Simulation summary

When the (001) surface of Sn6Ni4Y (I-42m, No. 121) (slab thickness = 4.6 Å) is calculated with r²SCAN+rVV10, the calculated band gap is 0.00 eV.
When the (001) surface of RhTaP (Pnma, No. 62) (slab thickness = 14.3 Å) is calculated with hybrid DFT (HSE06) (remark: doubtful: it includes the strain energy of another functional's geometry), the surface energy is 2.39 J/m2.
When PdNi2Se2 (C2/m) is calculated with MS-B86bl, the density of states within about 0.4 eV of the Fermi level is 0.705 states/eV per atom.
We ran DFT (r2SCAN) on the (001) surface of Al2AuMg8 (Immm, No. 71) (slab thickness = 21.4 Å) and found that its mean distance to the nearest neighbour is 2.831 Å, its distance between the film's outermost nuclei is 19.51 Å and its shortest distance between two atoms is 2.675 Å.
Measurements on La4Ni3O8 (I4/mmm) find a = 3.97, c = 26.092 Å (single crystal, 295 K, synchrotron single-crystal XRD). When La4Ni3O8 (I4/mmm) is calculated with DFT (r2SCAN), the lattice constant a is 3.950 Å and the lattice constant c is 26.23 Å.
We ran r²SCAN+SOC on Pd8BaP2 (C2/m, No. 12) and found that its density of states within about 0.4 eV of the Fermi level is 0.404 states/eV per atom.
We ran DFT-PBEsol on the (101) surface of PdTi5Sb2 (I4/mcm, No. 140) (slab thickness = 11.5 Å) and found that its calculated band gap is 0.00 eV.
When Au2Mg4Ca (P42/mnm, No. 136) is calculated with DFT-PBEsol, the density of states within about 0.4 eV of the Fermi level is 0.413 states/eV per atom.
When rock-salt ZrN (Fm-3m, No. 225) is calculated with DFT-PBEsol, the density of states within about 0.4 eV of the Fermi level is 0.323 states/eV per atom.
We ran PET-OMat-S (machine-learned potential) on a neutral La interstitial in LaZn2Al2 (I4/mmm) (25-atom cell, from the pure elements) and found that its formation energy is 5.33 eV.
We ran hybrid DFT (HSE06) on BiSn2Au6 (C2/c, No. 15) and found that its density of states within about 0.4 eV of the Fermi level is 0.318 states/eV per atom.
When a neutral Ti vacancy in Ti3Ge (Pm-3n) (32-atom cell, Ge-rich) is calculated with DFT (r2SCAN), the formation energy is 0.78 eV.
We ran DFT-PBEsol on a thin (001)-oriented layer of NiScMg (roughly 8 angstroms thick, using the ordered phase's crystallographic axes, outermost magnesium atoms replaced by zinc) and found that its density of states within about 0.2 eV of the Fermi level is 0.879 states/eV per atom.
We ran DFT (r2SCAN) on Nb incorporated on the Ru sublattice in CsCl-type AlRu (substituted fraction x = 1/16) and found that its lattice constant a is 2.999 Å, its mean distance from the doped site to its 8 nearest neighbours is 2.746 Å and its change in volume per atom is 1.679 %.
We ran hybrid DFT (HSE06) on Al incorporated on the Ge sublattice (site 2 of 6) in Ge8S3Se3Te2 (Cm, No. 8) (substituted fraction x = 1/16) and found that its calculated widest gap near the Fermi level is 0.571 eV, its calculated gap between filled and empty levels is 0.571 eV, its net spin moment of the cell is 1 μB and its largest spin moment on one atom is 0.239 μB.
We ran mBEEF on the (010) surface of ordered K0.5Li0.5Br (Cmcm, No. 63) (slab thickness = 21.7 Å) and found that its ionization energy is 7.10 eV.